Within rVV10, C10H6O6 [C2/c] (at a pressure of 1 GPa) is found to have a lowest ω_opt(Γ) (< 0 if imaginary) of 62.27 1/cm. NaAs4N3O6 [P6/mmm] was studied in r2SCAN+D3(BJ), where its electron band mass equals 0.41 mₑ. Ba1 O3 Tl1 [Pm-3m] was studied in r2SCAN meta-GGA, where its length of lattice vector a equals 4.294 Å, its density equals 8.174 g/cm³ and its nearest-neighbor distance averaged over all atoms equals 2.325 Å. Within HSE06 hybrid DFT, Ge6 Se5 Te1 [C2/m] is found to have a calculated smallest direct gap of 0.398 eV. Within DFT-LDA, Hf2Ru2SiGe3 [Amm2] (on the lattice of Hf2Ni2SiGe3) is found to have a density of states within about 0.2 eV of the Fermi energy of 0.512 states/eV per atom. Within r2SCAN meta-GGA, B1 Sc5 Sn3 [P6_3/mcm] is found to have a density of 5.163 g/cm³, a nearest-neighbor distance averaged over all atoms of 2.744 Å, a length of lattice vector a of 8.533 Å, a unit cell dimension c of 6.036 Å and a first-shell ⟨d⟩ at the Sc site of 2.851 Å. Within PET-OMAD-S (machine-learned potential), Hg1 Pb5 Se6 [C2/m] ((001) plane strained biaxially by +1.5%) is found to have an atomic volume of 27.7 Å^3/atom. La3SnN2 [I4/mmm] was studied in SCAN, where its calculated band-gap energy equals 0.00 eV. Within CAM-B3LYP, alpha-CF4 (at a pressure of 6 GPa) is found to have a calculated band-gap energy of 16.05 eV. C1 S2 [P4_2/mnm] was studied in DFT-LDA (remark: without LO-TO splitting), where its highest optical phonon frequency at Γ equals 1530 1/cm. Experimentally, C1 S2 (Cmce) has a highest zone-centre phonon of 1530 cm⁻¹ (ATR infrared). C3 Sb2 Ta5 [R-3m] was studied in optB88-vdW (remark: doubtful: it includes the strain energy of another functional's geometry), where its formation energy from the elements equals -0.35 eV atom⁻¹. Al1 Pb1 Y4 Zn4 [P4/m] ((100) plane strained biaxially by -2.4%) was studied in PET-MAD-S 1.6 (machine-learned potential), where its atomic volume equals 21.6 Å^3/atom. Within PET-MAD-S 1.6 (machine-learned potential), Al2 Ga1 Ir2 Pd1 Zr3 [Amm2] is found to have a VRH shear modulus G of 55.40 GPa, an isotropic Young's modulus in the Voigt–Reuss–Hill (VRH) scheme of 147.9 GPa, a Voigt-Reuss-Hill Poisson ratio ν_VRH of 0.335, a longitudinal sound velocity vl (polycrystalline) of 4.849 km s⁻¹, a vt (polycrystal) of 2.418 km s⁻¹ and a θD from elastic constants of 312.3 K. Within DFT-LDA, Ca2 N3 P1 [Cmce] (remark: doubtful: it includes the strain energy of another functional's geometry) is found to have a formation energy from the elements of -1.46 eV atom⁻¹. Cl4 Cu4 I2 K1 Rb1 [Pm] ((100) plane strained biaxially by +3%) was studied in GLLB-SC, where its calculated smallest direct gap equals 4.456 eV. Within DFT (PBEsol), C1 Ge10 Si1 Sn4 [P1] ((001) plane strained biaxially by -1.5%) is found to have an atomic volume of 23.3 Å^3/atom. Within GW (G0W0@HSE06), Se2 Sn1 Zn1 [P3m1] is found to have a calculated band-gap energy of 1.25 eV. Within HSE06 hybrid DFT, Ge1 In2 Mg1 O5 [P3m1] (remark: doubtful) is found to have a direction-averaged hole mass mh (harmonic mean) of 1.858 mₑ. MgYRh2Si2 [P-3m1] was studied in DFT (PBEsol), where its formation energy from the elements equals -0.89 eV atom⁻¹. Mg6 S1 Te5 [P3m1] was studied in PET-MAD-S 1.6 (machine-learned potential), where its lowest ω_opt(Γ) (< 0 if imaginary) equals 18.93 1/cm. Au1 Pt5 [P4/mmm] was studied in DFT (PBEsol), where its bulk elastic modulus equals 263 GPa. Within HSE06 hybrid DFT, Re1 S1 Se1 [Pm] (in the unit cell of WSSe) is found to have a calculated band-gap energy of 0.00 eV. Experiment gives unstrained Re1 S1 Se1 (alloy, P-1) an optical gap of 1.39 eV (exciton peak in optical absorption). Within DFT-LDA, B1 Fe5 Si2 [I4/mcm] is found to have a density of states within about 0.4 eV of the Fermi energy of 1.038 states/eV per atom, a spin polarization near EF of -33.31 % and a largest atomic spin magnetic moment of 1.750 μ_B. Within SevenNet-l3i5 (machine-learned potential), In1 Pd2 Sr1 [Pmmn] is found to have a θD from elastic constants of 175.7 K.